First-principles data

* Ba$_{2}$SrTi$_{3}$O$_{9}$ (Cmmm, #65), P = 20 GPa: WC volume 11.3 A^3/atom
* C (Fd-3m): LDA volume 5.5 A^3/atom [expt.: volume = 5.67 Å³/atom (313 K, diffraction)]
* Y3AlAs4 (P3m1), at 8 GPa: revPBE (remark: doubtful: the cell's symmetry or starting geometry may have kept it from a lower structure) volume 26.1 A^3/atom
* BaSrHf2O6 (Pmm2): PET-OMAD-S (machine-learned potential) volume 14.0 A^3/atom
* ordered Si$_{0.5}$Ge$_{0.5}$ (P2$_{1}$/m, #11), biaxially strained by +2.4% in the (001) plane: Tersoff (force field) volume 22.0 A^3/atom
* PtNi$_{3}$AuZn$_{3}$ (P-4m2, #115), biaxially strained by +0.8% in the (100) plane: PBE volume 13.5 A^3/atom
* LuGa3 (Pm-3m): r2SCAN volume 18.1 A^3/atom [expt.: volume = 18.11 Å³/atom (diffraction)]
* ordered Si$_{0.5}$Ge$_{0.375}$Sn$_{0.125}$ (Pm, #6), biaxially strained by -0.75% in the (100) plane: PBE volume 22.9 A^3/atom
* TiMoS5 (Pmn21), at 2 GPa: GFN1-xTB (tight binding) volume 20.2 A^3/atom
* NbW$_{3}$Si$_{8}$ (C2/m, #12): PBEsol volume 13.7 A^3/atom
* NaCaLaCl$_{6}$ (P312, #149): PET-MAD-S 1.6 (machine-learned potential) volume 28.8 A^3/atom
* In2GaAlN4 (Pmm2): PBE volume 13.0 A^3/atom